{"formula": "orthorhombic K2LiVS4", "sg": "Fddd", "xc": "DFT-PBEsol", "harmonic mean of the directional hole effective masses [m_e]": 1.853}
{"formula": "trigonal copper(I) iodide", "sg": "P3m1", "xc": "GFN1-xTB (tight binding)", "remark": "doubtful: it relaxed to a cell whose proportions differ from the given one's by over 8%", "calculated direct gap Eg,dir [eV]": 3.075, "lab value": "CuI (zincblende, F-43m): band gap 3.1 eV"}
{"formula": "platinum diselenide", "case": "nanosheet", "xc": "DFT (LDA)", "calculated VBM–CBM gap [eV]": 1.33}
{"formula": "AlB2-type niobium diboride", "sg": "P6/mmm", "case": "uniaxial ε_[0001] = +2%, ε⊥ = 0", "xc": "DFT-PBEsol", "calculated VBM–CBM gap [eV]": 0.00, "lab value": "unstrained NbB2 (P6/mmm): band gap 0 eV (a metal, no gap)"}
{"formula": "GeBi2Te4", "case": "nanosheet, biaxially strained in plane by -0.5%", "xc": "DFT-PBEsol", "mean NN distance [Å]": 2.992, "separation of the outermost nuclei along the surface normal [Å]": 11.16, "shortest Bi nearest-neighbour distance [Å]": 3.019, "longest Bi bond length in the first coordination shell [Å]": 3.217}
{"formula": "NiRu", "sg": "Pm-3m", "case": "at 1.5 GPa", "xc": "DFT-PBEsol", "D(E) averaged from about 0.2 eV below to about 0.2 eV above EF [states/eV per atom]": 1.133, "avg. Fermi velocity vF [10⁵ m/s]": 4.232}
{"formula": "In2GaSb3", "sg": "Imm2", "case": "-4.5% uniaxial strain along [010]", "xc": "PET-MAD-S 1.6 (machine-learned potential)", "V/N [Å3/atom]": 32.1}
{"formula": "monoclinic In4GaAlN6", "sg": "Cm", "case": "uniaxial ε_[100] = -3.6%, ε⊥ = 0", "xc": "DFT-PBEsol", "calculated direct gap Eg,dir [eV]": 0.619}
{"formula": "orthorhombic Ca2ZrSnO6", "sg": "Pmm2", "xc": "HSE06@PBE", "calculated direct gap Eg,dir [eV]": 4.767}
{"formula": "tetragonal ordered AlSb0.5As0.5", "sg": "P-4m2", "xc": "DFT-PBE", "remark": "without LO-TO splitting", "highest phonon wavenumber at q = 0 (without LO–TO splitting) [cm^-1]": 348}
{"formula": "orthorhombic Ba3Al2Si2", "sg": "Immm", "xc": "DFT-r2SCAN", "V/N [Å3/atom]": 31.6, "lab value": "volume 29.86 Å³/atom (diffraction)"}
{"formula": "monoclinic ordered In0.25Ga0.75P0.75As0.25", "sg": "Cm", "case": "-1% isotropic strain within the (001) plane", "xc": "DFT-PBEsol", "a [Å]": 12.97, "cell parameter along the b axis [Å]": 3.916, "c-axis length [Å]": 6.920, "ρ_calc [g/cm³]": 4.710, "mean NN distance [Å]": 2.373, "shortest Ga nearest-neighbour distance [Å]": 2.333}